Calculated properties

## alpha-LiNbWO₆
PBE results
crystal density: 6.01 g/cm³
formation energy with respect to competing phases: 19 meV atom⁻¹
cohesion energy: 6.35 eV per atom

## Sc₂Zr₅O₁₃ (Cm, monoclinic)
PBE results
formation energy from the elements: -3.40 eV per atom

## Li₂BaAs₂ (I4/mmm, tetragonal)
DD-RSH-CAM with spin-orbit coupling results
computed energy band gap: 0.66 eV

## AgMnF₄ (P2₁/c, monoclinic)
r2SCAN results
spin polarisation of the current along its most favourable direction: 0.0 %
maximum altermagnetic spin splitting: 0.00 eV
mean altermagnetic spin-splitting energy ⟨ΔE⟩: 0.000 eV
altermagnetic (AM) stabilisation energy ΔE = min(E_non-AM) − min(EAM): -8.2 meV per magnetic atom

## Ba₂CdP₂ (Cmc2₁, orthorhombic)
r2SCAN+rVV10 results
crystal density: 4.93 g/cm³
formation energy with respect to competing phases: -48 meV atom⁻¹
cohesion energy: 3.66 eV per atom

## LiCuGa₂O₄ (Pc, monoclinic)
r2SCANh results
net spin moment: 0.00 μB/atom

## TbPdCu₄ (F4̄3m, cubic)
PBE results
remark: 4f moments left out
net spin moment: 0.00 μB/atom

## SrCoOSe (P6₃mc, hexagonal), compare: mixture
PBEsol results
volume V from the PBE functional revised for solids (PBEsol): 18.85 Å3/atom
PBEsol formation energy: -1.455 eV per atom
largest magnetic moment on any atom in GGA-PBEsol: 1.82 μ_B

## Gd₆Co₂Sn (Immm, orthorhombic)
PBE results
average volume per atom: 26.0 Å3/atom

## Fe₃As₂P₄ (Pnnm, orthorhombic), compare: mixture
LDA against the same mixture results
LDA decomposition energy (compound minus competing-phase mixture): 15 meV atom⁻¹

## manganese(III) fluoride (MnF₃) (R3̄, rhombohedral)
r2SCAN+U+rVV10 results
net spin moment: 1.00 μB/atom

## lithium perchlorate (LiClO₄) (Cmcm, orthorhombic)
rev-vdW-DF2 results
average volume per atom: 11.5 Å3/atom
expt.: LiClO4 (Pnma): volume 11.91 Å³/atom (173 K, diffraction)